{"compound": "MgGeP2", "space_group": "Fdd2, No. 43", "method": "PBEsol", "volume [Å³/atom]": 22}
{"compound": "Sc3AlN4", "space_group": "C2/m", "method": "r2SCAN", "volume [Å³/atom]": 11}
{"compound": "La2Si2O7", "space_group": "C2/m, No. 12", "system": "external pressure of 10 GPa", "method": "MACE-MPA-0+D3(BJ) (machine-learned potential)", "volume [Å³/atom]": 13, "expt.": "La2Si2O7 (P-1) at ambient pressure: volume = 13.17 Å³/atom (diffraction)"}
{"compound": "SnMoSe3Te", "space_group": "Pm, No. 6", "method": "r2SCAN+rVV10", "volume [Å³/atom]": 25}
{"compound": "Ni3AgSb2Bi", "space_group": "Cm, No. 8", "method": "PET-MAD-S 1.6 (machine-learned potential)", "volume [Å³/atom]": 18}
{"compound": "ordered Cd0.5Zn0.5S", "space_group": "P-4m2, No. 115", "system": "under biaxial strain of -0.8% in the (110) plane", "method": "PBEsol", "volume [Å³/atom]": 22}
{"compound": "LiI", "space_group": "P63/mmc, No. 194", "method": "PBEsol+D3(BJ)", "volume [Å³/atom]": 24, "expt.": "LiI (Fm-3m): volume = 27.00 Å³/atom (diffraction)"}
{"compound": "Co4Ni3Cu", "space_group": "P2/m, No. 10", "method": "PBEsol", "volume [Å³/atom]": 10}
{"compound": "C4H6O2", "space_group": "P21/c, No. 14", "system": "external pressure of 6 GPa", "method": "r2SCAN+D3(BJ)", "volume [Å³/atom]": 7, "expt.": "C4H6O2 (P21/c) at ambient pressure: volume = 8.96 Å³/atom (180 K, diffraction)"}
{"compound": "BaMg3O4", "space_group": "Cmmm, No. 65", "method": "rigid-ion Morse (force field)", "volume [Å³/atom]": 12}
{"compound": "tetragonal zircon BiVO4", "space_group": "I41/amd, No. 141", "system": "+1.5% [001] uniaxial strain", "method": "LDA", "volume [Å³/atom]": 14, "expt.": "unstrained BiVO4 (I41/amd): volume = 14.63 Å³/atom (diffraction)"}
{"compound": "La2NiGaO6", "space_group": "C2/m, No. 12", "system": "↑↓↑↓ spin stacking of (010) planes", "method": "r2SCAN", "volume [Å³/atom]": 12}
{"compound": "Cu4Zr2Te5S", "space_group": "Cm, No. 8", "system": "under biaxial strain of +4.5% in the (001) plane", "method": "r2SCAN", "volume [Å³/atom]": 26}
{"compound": "Ti3Pd5", "space_group": "P4/mmm", "system": "at 10 GPa", "method": "r2SCAN+SOC", "volume [Å³/atom]": 15}
{"compound": "Sr2TaNO3", "space_group": "Immm, No. 71", "system": "under biaxial strain of +1.5% in the (001) plane", "method": "PBEsol", "volume [Å³/atom]": 15}
{"compound": "Co3Ge", "space_group": "Cmcm", "system": "no spin", "method": "PBEsol", "volume [Å³/atom]": 11}